Calculated properties

* SnGeSi10 (space group #8): GFN1-xTB (tight binding) volume 23 Å³/atom
* GeSi3C3Sn (space group #156), 4.5 GPa: r²SCAN+rVV10 volume 13 Å³/atom
* Sc2Y2AlN5 (space group #160), 10 GPa: DFT-PBEsol volume 11 Å³/atom
* AgInSe2 (silver indium selenide) (space group #156): DFT-PBEsol volume 28 Å³/atom; vs measured: AgInSe2 (I-42d): volume 27.00 Å³/atom (diffraction)
* Mn6AgZnN2 (space group #123), +3% [110] uniaxial strain: SevenNet-0 (machine-learned potential) volume 12 Å³/atom
* In8MoSSe6 (space group #156): rVV10 volume 29 Å³/atom
* YNbO4 (space group P-4m2): DFT-PBE volume 12 Å³/atom; vs measured: YNbO4 (C2/c): volume 12.22 Å³/atom (diffraction)
* In3GaSe3S (space group #156), biaxially strained by -0.8% in the (0001) plane: PET-OMat-S+D3(BJ) (machine-learned potential) volume 27 Å³/atom